First-principles data

crystal, space group, case, functional, volume [Å³/atom], experiment
triclinic Rb3Bi2Br9, P1, -, r2SCAN+rVV10, 36, -
hexagonal ZrNi3Au2, P6_3mc, spin-unpolarized, r²SCAN, 14, -
orthorhombic CaAlO(BO3), Ccc2, -, r²SCAN, 13, volume 12.89 Å³/atom (diffraction)
tetragonal Rb2LiAgTe2, P-4m2, -, GGA-PBE, 33, -
monoclinic NaBH4S4, Cc, -, r²SCAN, 18, -
hexagonal Na3Li2Ni3N3, P-62m, -, r²SCAN, 14, -
rhombohedral Li2ZrN2, R-3m, -, r²SCAN, 11, -
triclinic LiV4O8, P1, -, HSE, 9, -